First-principles data

WC-type zirconium monosulfide / r²SCAN+rVV10 / V/N 17.8 Å³ per atom [experiment: ZrS (P4/nmm): volume = 19.88 Å³/atom (diffraction)]
Hf$_{9}$In$_{4}$N$_{6}$ in #187 / r2SCAN / magnetic moment per atom 0.00 μB/atom
HfAl4C4 in P-6m2, element: C / r²SCAN, initial state alone / mean C 1s core-electron binding energy (CEBE) neglecting final-state effects 282.71 eV / largest initial-state C 1s core-level shift between any two sites 2.94 eV
Mo$_{4}$TaZr$_{3}$C$_{8}$ in #194 / r2SCAN / magnetic moment per atom 0.00 μB/atom
ordered Mg$_{0.25}$Zn$_{0.75}$O in #121 / r²SCAN+rVV10 / E$_{form}$ -1.97 eV atom⁻¹
TiFe2Ni8Ga4Ge in P4/mmm, (110) surface / r2SCAN (remark: on the TiNi4Ga2Ge side of (110), next to Ni and Ti) / r2SCAN final-state (FS) energy of NH$_{3}$ split into neighbouring adsorbates -1.41 eV
lithium nitride in #221 / HSE06 / calculated bandgap 1.72 eV [experiment: Li3N (P6/mmm): band gap = 2.2 eV (300 K)]
BeSiO$_{3}$ in #167 / HSE06 / V/N 7.2 Å³ per atom
Pt3Si in C2/m, (110) surface, slab: large / r2SCAN / ΔE_H* (r2SCAN) -0.62 eV / ΔE_S* (r2SCAN) -1.43 eV / r2SCAN adsorption energy of H relative to that of S 0.81 eV
ordered W$_{0.5}$Mo$_{0.5}$Te$_{2}$ in #187 / r²SCAN+rVV10 / shear modulus μ 31 GPa / elastic modulus 74 GPa
AuSrO$_{2}$ in #12 / HSE06 / calculated direct band gap 2.92 eV / bandgap calculated with spin–orbit coupling (SOC) 2.79 eV
ordered Sc$_{0.25}$Ga$_{0.75}$N in #31 / HSE06 / calculated bandgap 3.79 eV
ordered Ba$_{0.5}$Sr$_{0.5}$PtO$_{3}$ in #11 / r2SCAN / shear modulus μ 39 GPa / elastic modulus 101 GPa
Hf$_{2}$NiS$_{4}$ in #12 / r2SCAN / E$_{form}$ -1.54 eV atom⁻¹
AgPd$_{6}$Ca in #123 / BEEF-vdW / magnetic moment per atom 0.00 μB/atom
Cu$_{11}$Ni$_{4}$Co in #160 / r2SCAN (remark: the magnetic order is undecided) / magnetic moment per atom 0.21 μB/atom
Cu$_{2}$SrSiSe$_{4}$ in #121 / r2SCAN / shear modulus μ 17 GPa / elastic modulus 47 GPa
Ti$_{9}$Si$_{12}$Se$_{2}$S in #59 / r2SCAN / density ρ 4.43 g/cm^3 / energy above the lowest-energy combination of other phases 25 meV/atom / E$_{coh}$ 5.18 eV atom⁻¹ / total density of states (TDOS) at E$_{F}$ 0.33 per eV per atom
barium titanate in #148 / HSE06 / E$_{form}$ -3.11 eV atom⁻¹ [experiment: BaTiO3 (P4mm): formation enthalpy = -397.6 kcal/mol (298 K)]
LaCrO4 in I41/a / r²SCAN+U / density ρ 5.27 g/cm^3 / energy above the lowest-energy combination of other phases 16 meV/atom
AuNi$_{3}$N (131) surface in #63, NM calculation / r2SCAN / E$_{surf}$ 1.47 J m-2
Ga$_{2}$Ti$_{4}$C$_{3}$ in #166 / r2SCAN / shear modulus μ 51.4 GPa / elastic modulus 139 GPa
In8Ga3N11 in P21 / DD-RSH-CAM with spin-orbit coupling / offset of the lowest direct gap above the band gap calculated with DD-RSH-CAM 0.00 eV
AlZn$_{2}$AgTe$_{4}$ (001) surface in #111 / r²SCAN+rVV10 / E$_{surf}$ 0.43 J m-2